Q: What does DD-RSH-CAM with spin-orbit coupling give for scheelite SrWO4 (I41/a) (on the r2SCAN structure)?
A: The calculated least direct gap is 7.89 eV.

Q: What does an optimally tuned hybrid with spin-orbit coupling give for CdS$_{4}$Sc$_{2}$ thiospinel (structure relaxed at the r²SCAN level)?
A: The calculated least direct gap is 2.41 eV.
As measured, it has an optical gap of 2.3 eV (spinel, optical absorption).

Task: estimate the PBEsol-1/2 result for Ni3TeO6 (R3) (on the r2SCAN+U structure).
Answer: calculated least direct gap 1.06 eV
In the lab, it shows a band gap of 2.6 eV (single crystal, optical transmittance).

Task: estimate the B3LYP result for Cl$_{5}$Ta (C2/m, no. 12) (remark: it relaxed far from the starting structure).
Answer: calculated least direct gap 4.47 eV

Task: estimate the PBEsol result for rock-salt HRb (Fm$\bar{3}$m, no. 225).
Answer: calculated least direct gap 2.69 eV
As measured, it has an optical gap of 4.91 eV (at an unstated temperature, by optical transmission).

Task: estimate the B3LYP result for BaS$_{2}$Sn (P2$_{1}$/c, no. 14).
Answer: calculated least direct gap 2.64 eV
Measurements on it find a band gap of 2.4 eV (monoclinic).

Task: estimate the LC-ωPBE result for alpha-O$_{5}$V$_{2}$ (at the r2SCAN+rVV10 geometry).
Answer: calculated least direct gap 9.14 eV
When it is measured, the smallest direct gap is 2.3 eV (powder, diffuse reflectance).

Task: estimate the HSE06 result for Bi$_{4}$Pb$_{7}$Se$_{13}$ (C2/m, no. 12).
Answer: calculated least direct gap 1.05 eV
As measured, Bi4Pb7Se13 (C2/m) has a band gap of 0.29 eV (monoclinic).

Task: estimate the an optimally tuned hybrid with spin-orbit coupling result for double perovskite BiCl$_{6}$Cs$_{2}$Na (at the r2SCAN+rVV10 geometry).
Answer: calculated least direct gap 5.53 eV

Task: estimate the HSE06 result for F$_{3}$Sb (Ama2, no. 40).
Answer: calculated least direct gap 6.19 eV

Q: What does LC-ωPBE give for triclinic S$_{2}$SbTl (at the r2SCAN+rVV10 geometry)?
A: The calculated least direct gap is 6.09 eV.
As measured, it has a smallest direct gap of 1.69 eV (300 K, reflectivity).

Q: What does an optimally tuned hybrid with spin-orbit coupling give for cubic AgCl$_{6}$Cs$_{2}$In (at the r2SCAN+rVV10 geometry)?
A: The calculated least direct gap is 3.97 eV.